{"formula": "TiCo6Si2Ge4", "sg": "P-6m2", "xc": "MACE-MPA-0 (machine-learned potential)", "modulus of rigidity (Hill average) [GPa]": 92.91, "Young's modulus E in the Hill approximation [GPa]": 239.7, "C11 [GPa]": 292.7, "C12 [GPa]": 116.9, "C13 [GPa]": 119.3, "C33 [GPa]": 442.8}
{"formula": "AlGa2Sb3", "sg": "P3m1", "xc": "LDA", "modulus of rigidity (Hill average) [GPa]": 33.71, "Young's modulus E in the Hill approximation [GPa]": 84.31, "C11 [GPa]": 107.0, "C12 [GPa]": 34.16, "C13 [GPa]": 27.96}
{"formula": "Ba2HfO4", "sg": "I4/mmm", "xc": "PBEsol", "modulus of rigidity (Hill average) [GPa]": 63.08, "Young's modulus E in the Hill approximation [GPa]": 161.3, "C11 [GPa]": 250.8, "C12 [GPa]": 57.28, "C13 [GPa]": 68.40}
{"formula": "Fe2Pt3Ni3", "sg": "P-4m2", "xc": "PET-OMat-S (machine-learned potential)", "modulus of rigidity (Hill average) [GPa]": 88.45, "Young's modulus E in the Hill approximation [GPa]": 196.8, "C11 [GPa]": 160.5, "C12 [GPa]": 54.80, "C13 [GPa]": 41.04, "C33 [GPa]": 167.5}
{"formula": "magnesium chloride", "sg": "P-4m2", "xc": "PBE+D3(BJ)", "modulus of rigidity (Hill average) [GPa]": 6.96, "Young's modulus E in the Hill approximation [GPa]": 18.01, "total energy with respect to the R-3m structure [meV/atom]": 122.5, "isotropic Poisson ratio (VRH)": 0.294}
{"formula": "HfNF", "sg": "F-43m", "xc": "PBE+U", "modulus of rigidity (Hill average) [GPa]": 93.88, "Young's modulus E in the Hill approximation [GPa]": 249.2, "C11 [GPa]": 474.0, "C12 [GPa]": 123.3, "C44 [GPa]": 60.12}
{"formula": "ZnHgSSe", "sg": "R3m", "xc": "MACE-MPA-0 (machine-learned potential)", "modulus of rigidity (Hill average) [GPa]": 19.18, "Young's modulus E in the Hill approximation [GPa]": 51.30, "C11 [GPa]": 80.95, "C12 [GPa]": 37.30, "C13 [GPa]": 33.41, "C33 [GPa]": 104.4}
{"formula": "Hf3Ta2Al3", "sg": "P63/mcm", "xc": "MACE-MPA-0 (machine-learned potential)", "modulus of rigidity (Hill average) [GPa]": 57.22, "Young's modulus E in the Hill approximation [GPa]": 150.9, "C11 [GPa]": 212.8, "C12 [GPa]": 122.7, "C13 [GPa]": 83.17, "C33 [GPa]": 241.8}
{"formula": "gallium antimonide", "xc": "LAK", "modulus of rigidity (Hill average) [GPa]": 38.10, "Young's modulus E in the Hill approximation [GPa]": 92.25, "C11 [GPa]": 88.69, "C12 [GPa]": 35.34, "C44 [GPa]": 48.39, "measured": "shear modulus = 34.2 GPa (isotropic average of measured elastic constants), Young's modulus = 85 GPa (polycrystal, 298 K), C11 = 88.5 GPa (cubic, 298 K), C12 = 40.23 GPa (single crystal, 300 K), C44 = 43.3 GPa (cubic, 298 K)"}
{"formula": "ordered InP0.2As0.8", "sg": "R3m", "xc": "PBE+D3(BJ)", "remark": "doubtful", "modulus of rigidity (Hill average) [GPa]": 23.85, "Young's modulus E in the Hill approximation [GPa]": 62.92, "C11 [GPa]": 93.89, "C12 [GPa]": 46.33, "C13 [GPa]": 33.78, "C33 [GPa]": 105.6}
{"formula": "MgZn5O6", "sg": "Cm", "xc": "MACE-MPA-0+D3(BJ) (machine-learned potential)", "modulus of rigidity (Hill average) [GPa]": 39.85, "Young's modulus E in the Hill approximation [GPa]": 109.1}
{"formula": "Zr2Nb3C2N3", "sg": "I4mm", "xc": "PET-MAD-S 1.6 (machine-learned potential)", "modulus of rigidity (Hill average) [GPa]": 133.2, "Young's modulus E in the Hill approximation [GPa]": 336.4, "C11 [GPa]": 399.8, "C12 [GPa]": 217.4, "C13 [GPa]": 99.19, "C33 [GPa]": 491.4}
{"formula": "Ag3Cu3Sn2", "sg": "Pm", "xc": "MACE-MPA-0 (machine-learned potential)", "modulus of rigidity (Hill average) [GPa]": 21.09, "Young's modulus E in the Hill approximation [GPa]": 58.22}
{"formula": "C40 chromium disilicide", "xc": "PBE", "modulus of rigidity (Hill average) [GPa]": 157.2, "Young's modulus E in the Hill approximation [GPa]": 371.6, "C11 [GPa]": 399.5, "C12 [GPa]": 64.78, "C13 [GPa]": 105.0, "measured": "shear modulus = 147 GPa, Young's modulus = 347 GPa, C11 = 372.2 GPa (single crystal), C12 = 45.3 GPa (single crystal), C13 = 82.6 GPa (single crystal)"}
{"formula": "WTaC2", "sg": "P4/mmm", "case": "at the lattice parameters of NbTaC2", "xc": "MACE-MPA-0 (machine-learned potential)", "modulus of rigidity (Hill average) [GPa]": 136.6, "Young's modulus E in the Hill approximation [GPa]": 354.6, "C11 [GPa]": 475.3, "C12 [GPa]": 242.0, "C13 [GPa]": 172.4, "C33 [GPa]": 509.6}
{"formula": "In2GaAlN4", "sg": "P-42m", "xc": "PBE", "modulus of rigidity (Hill average) [GPa]": 74.95, "Young's modulus E in the Hill approximation [GPa]": 192.5, "C11 [GPa]": 206.4, "C12 [GPa]": 118.6, "C13 [GPa]": 119.7}